Within r2SCAN+U+rVV10, Mn2WO7 (P-1) is found to have a volume per atom of 10 Å³ per atom. ErCrCoSi2 (Cmme) was studied in DFT (r2SCAN), where its volume per atom equals 15 Å³ per atom. Experimentally, CaMoO3 (Pnma) has a volume of 11.84 Å³/atom (diffraction). Within r2SCAN+U, CaMoO3 (Pnma) is found to have a volume per atom of 12 Å³ per atom. Within r2SCAN+rVV10, CuTa2Se5 (P21/m) (no spin) is found to have a volume per atom of 22 Å³ per atom. Zr5B4 (Pnma) was studied in DFT (r2SCAN), where its volume per atom equals 15 Å³ per atom. Sc4MgSi2 (P4/nmm) was studied in DFT (r2SCAN), where its volume per atom equals 21 Å³ per atom. Within DFT (r2SCAN), CuZr2MoN4 (P63/mmc) is found to have a volume per atom of 12 Å³ per atom. TbOsO4 (P21/c) was studied in DFT (r2SCAN), where its volume per atom equals 12 Å³ per atom. Pt2ZrSe4 (P63/mmc) was studied in r2SCAN+rVV10, where its volume per atom equals 24 Å³ per atom. Within DFT (r2SCAN), BaZn2O3 (Immm) (NSP calculation) is found to have a volume per atom of 13 Å³ per atom. Ga7C (Fmm2) was studied in DFT (r2SCAN), where its volume per atom equals 18 Å³ per atom. Nb8C (Pmn21) was studied in DFT (r2SCAN), where its volume per atom equals 17 Å³ per atom. NiAu4S3 (C2/m) was studied in r2SCAN+rVV10, where its volume per atom equals 25 Å³ per atom. La2MgPtSe5 (Pnma) was studied in r2SCAN+rVV10, where its volume per atom equals 24 Å³ per atom. Ga2RuO5 (Cmcm) was studied in DFT (r2SCAN), where its volume per atom equals 11 Å³ per atom. Within r2SCAN+rVV10, CsCuS (Cmcm) is found to have a volume per atom of 33 Å³ per atom. When KTaO3 (Pm-3m) is measured, the volume is 12.69 Å³/atom (298 K, diffraction). Within DFT-PBEsol, cubic KTO is found to have a volume per atom of 13 Å³ per atom. Within DFT (r2SCAN), SmMnAlGe (Cmcm) is found to have a volume per atom of 20 Å³ per atom. Within DFT (r2SCAN), Y4N3 (I4/mmm) is found to have a volume per atom of 17 Å³ per atom. BiMnO(BO3) (Pnma) was studied in r2SCAN+U, where its volume per atom equals 13 Å³ per atom. Within r2SCAN+U, Li2Mn(CO3)2(O2) (P-1) is found to have a volume per atom of 10 Å³ per atom. Within DFT (r2SCAN), Tb6CrSbTe (P-6) is found to have a volume per atom of 28 Å³ per atom. Within DFT (r2SCAN), TaOsAs (F-43m) is found to have a volume per atom of 18 Å³ per atom. BaLa3O3 (Pm-3m) was studied in DFT (r2SCAN), where its volume per atom equals 21 Å³ per atom.